DFT results

Calculations on a (110) slab of BeZnO2 (space group I-42d, tetragonal) (slab thickness = 9.1 Å) with HSE06@PBE yield a calculated bandgap of 4.41 eV.
With PBE, we obtain for a (110) slab of half-Heusler LiCdAs (space group F-43m, cubic) (slab thickness = 6.7 Å) an E_vac − E_VBM of 4.32 eV.
With PBE, we obtain for a nanosheet of TiSnS4 (space group C2/m, monoclinic) (1-layer-thick film) a work function of 6.28 eV.
With r²SCAN+D3(BJ), we obtain for WSSe (space group P-3m1, trigonal) a direction-averaged hole mass mh (harmonic mean) of 0.749 m0.
With PBEsol, we obtain for S_N (next to 1 Al, 2 In and 3 Sc) in Sc2InAl2N5 (space group C2/m, monoclinic) (1-in-15 replacement) a lattice parameter along the a axis of 10.27 Å, a cell length b of 3.129 Å, a cell parameter along the c axis of 7.725 Å, a mean distance between the dopant and its 6 nearest neighbours of 2.420 Å and a per-atom volume change ΔV/V0 of 4.102 %.
With r2SCAN, we obtain for a (10-10) slab of B4 ZnO (slab thickness = 8.5 Å) an electron affinity of 4.66 eV. As measured, it has an electron affinity of 4.6 eV ((10-10) face).
With LDA, we obtain for SiGe5N8 (space group R-3m) (remark: doubtful: it includes the strain energy of another functional's geometry) an E_f of -0.62 eV per atom.
With PBE, we obtain for neutral P_i in Ca4PBiO (space group I4mm, tetragonal) (35 atoms per supercell) (remark: doubtful: the moment doesn't fit the electron count, so bands are partly filled on this k-mesh) a M_tot per cell of 0.828 μ_B and a largest single-site spin moment (m_max) of 0.077 μ_B.
With PBE, we obtain for a (11-20) slab of AuCuSn2 (space group P-6m2, hexagonal) (slab thickness = 6.5 Å) a work function of 4.21 eV.
Calculations on the (100) surface of HfW (space group Cmmm) (6.7 Å film) with PBEsol yield a DOS within ~0.2 eV of EF of 1.474 states/eV per atom.
With PBE0@PBE, we obtain for YGaAl6N8 (space group Pm, monoclinic) a calculated maximum bandgap in the neighbourhood of the Fermi energy of 4.765 eV and a calculated energy of the lowest unoccupied state relative to the highest occupied state of 4.765 eV.
With PET-OMat-S (machine-learned potential), we obtain for MgCdZn2Se3S (space group Cm) a volume per atom of 25.0 Å³ per atom.